DFT results

According to DD-r2SCANH, ScBrI2 [C2/m] has a calculated band gap of 2.89 eV. According to HSE, ZnV2O6 [C2] (-1.5% biaxial strain in the (100) plane) has a calculated band gap of 3.96 eV. In experiments on unstrained ZnV2O6 (C2/m), the band gap is 2.09 eV (powder, diffuse reflectance). At the GGA-PBEsol level, AlInN2 [P-4m2] (+3% uniaxial strain along [100], other dimensions held) shows a calculated band gap of 0.89 eV. When Al0.5In0.5N (alloy, wurtzite, P63mc) is measured, the optical gap is 2.56 eV (film, sputtered on sapphire, degenerate n-type 10^20-10^21 cm-3, Burstein-Moss shifted). According to CAM-B3LYP, rhombohedral sodium lutetium sulfide [R-3m] has a calculated band gap of 6.12 eV. According to sX-LDA, orthorhombic calcium difluoride [Pnnm] has a calculated band gap of 8.93 eV. Experiment gives CaF2 (Fm-3m) a band gap of 12.6 eV. According to HISS, orthorhombic LaRhGa [Amm2] has a calculated band gap of 0.00 eV. At the SCAN0 level, orthorhombic yttrium oxyorthogermanate [Cmc2$_1$] (-1% (001) biaxial strain) shows a calculated band gap of 4.85 eV. According to HSE, rhombohedral LaZrAs$_2$ [R-3m] has a calculated band gap of 0.00 eV. According to GGA-PBEsol, rhombohedral calcium metastannate [R-3] (+1% (0001) biaxial strain) has a calculated band gap of 2.93 eV. Experimentally, unstrained CaSnO3 (R-3) has a band gap of 4.4 eV (powder, optical absorption). At the HSE level, CsK4CuO2Se [P4/mmm] (+1.5% uniaxial strain along [001], other dimensions held) shows a calculated band gap of 2.52 eV. At the AM05 level, fluorite-type LuH2 [Fm-3m] (+1.5% shear strain between [001] and [110]) shows a calculated band gap of 0.00 eV. When unstrained LuH2 (cubic fluorite, Fm-3m) is measured, the band gap is 0 eV (metallic, no gap). According to r2SCAN+D3(BJ), monoclinic zirconium trisulphide [P2$_1$/m] ((001) biaxial strain, ε$_∥$ = -3.6%, ε$_⊥$ = 0) has a calculated band gap of 0.92 eV. Measurements on unstrained ZrS3 (P21/m) find an optical gap of 2.0 eV (rounded literature value). At the HSE03+SOC level, tetragonal V$_2$S [P4/nmm] shows a calculated band gap of 0.00 eV. At the HSEsol+SOC level, Ti2W3C5 [Amm2] shows a calculated band gap of 0.00 eV. At the HSE level, rhombohedral V$_2$Se$_3$ [R-3c] (remark: not the ground state; doubtful) shows a calculated band gap of 0.00 eV. At the GW (G₀W₀@r2SCAN) level, trigonal Zr$_3$S$_2$Se$_4$ [P3m1] shows a calculated band gap of 1.17 eV.